DFT results

MgAgInSe2S (P1), P1 order with 56% unlike pairs | HSE06 | calculated VBM–CBM gap: 1.49 eV
nickel phosphide Ni$_{3}$P (P6$_{3}$22, hexagonal) | RPA@r2SCAN (remark: doubtful: it includes the strain energy of another functional's geometry) | formation energy per atom: -0.08 eV per atom; vs measured: Ni3P (I-4): formation enthalpy = -192 kJ/mol (give or take 0.021, interpolated from the trend with composition, by direct drop calorimetry)
Cs2PdO2 (Immm) | HSE06 | calculated minimum direct energy gap: 2.643 eV
NbNi2Al8 (Immm), +4.5% biaxial strain in the (100) plane | r²SCAN | mean atomic volume: 15.5 Å^3/atom
A-type Y$_{2}$O$_{3}$, -1.2% uniaxial strain along [1-100] | PBEsol | harmonic average of the effective mass of holes over crystal directions: 0.868 m_e | strain energy: 0.582 meV per atom | uniaxial stress (+ tensile, − compressive): -1.166 GPa
tetragonal Ge4 Ir1 Ni4 Pd1 Si2 (I4mm), +1.6% biaxial strain in the (100) plane | HSE06 | calculated VBM–CBM gap: 0.00 eV
molybdenum vanadium telluride MoVTe$_{4}$ (P$\bar{3}$m1, trigonal), +1% biaxial strain in the (0001) plane | r2SCAN+rVV10 | density of states N(E) averaged over approximately E$_{F}$ ± 0.4 eV: 0.232 states/eV per atom | spin polarisation of the electronic states near the Fermi level: 32.12 % | largest atomic spin magnetic moment: 1.247 μB | strain energy: 2.260 meV per atom | mean biaxial stress (tension positive): 1.313 GPa
barium lithium silicide BaLi$_{2}$Si (P6$_{3}$/mmc, hexagonal) | TM | density of states N(E) averaged over approximately E$_{F}$ ± 0.2 eV: 0.298 states/eV per atom
iron cobalt germanide FeCo$_{5}$Ge$_{2}$ (I4/mmm, tetragonal) | PBEsol+DMFT | maximum long-time d-shell magnetic moment in the paramagnetic phase: 2.566 μB | largest instantaneous d-electron local moment: 2.768 μB
NiPtSn8 (C222) | LAK (remark: doubtful: it includes the strain energy of another functional's geometry) | formation energy per atom: 0.05 eV per atom
Cr$_{2}$Ni$_{2}$AgAu$_{3}$ intermetallic (Fmmm, orthorhombic) | BEEF-vdW | mean atomic volume: 15.9 Å^3/atom
Zr6Ge2N (P-31m), +2% biaxial strain in the (11-20) plane | HSE06 | calculated VBM–CBM gap: 0.00 eV